DFT results

wurtzite indium arsenide (space group P6_3mc, hexagonal) was studied in GFN1-xTB (tight binding) (remark: without LO-TO splitting), where its highest zone-center phonon equals 232 cm⁻¹. Experiment gives InAs (P63mc) a highest zone-centre phonon of 217.2 cm⁻¹ (nanostructure, 78 K, Raman scattering). Within RPBE+D3, cadmium chloride (CdCl2) (space group R-3m, rhombohedral) (remark: without LO-TO splitting) is found to have a highest zone-center phonon of 213 cm⁻¹. Within SevenNet-0 (machine-learned potential), CoHfSi (space group F-43m, cubic) (remark: without LO-TO splitting) is found to have a highest zone-center phonon of 269 cm⁻¹. Within DFT-PBEsol, a 2D slab of HfSSe (remark: without LO-TO splitting) is found to have a highest zone-center phonon of 310 cm⁻¹. Within PET-OMat-S (machine-learned potential), Ni2CoFeB4 (space group Pmm2, orthorhombic) (remark: without LO-TO splitting) is found to have a highest zone-center phonon of 735 cm⁻¹. Within PET-OMat-S (machine-learned potential), RuNiSi2 (space group P21) (remark: without LO-TO splitting) is found to have a highest zone-center phonon of 431 cm⁻¹. Within GFN1-xTB (tight binding), TiSi4C5 (space group R3m, rhombohedral) (remark: without LO-TO splitting) is found to have a highest zone-center phonon of 796 cm⁻¹. A 2D slab of indium monotelluride (InTe) was studied in DFT-PBE (remark: without LO-TO splitting), where its highest zone-center phonon equals 195 cm⁻¹.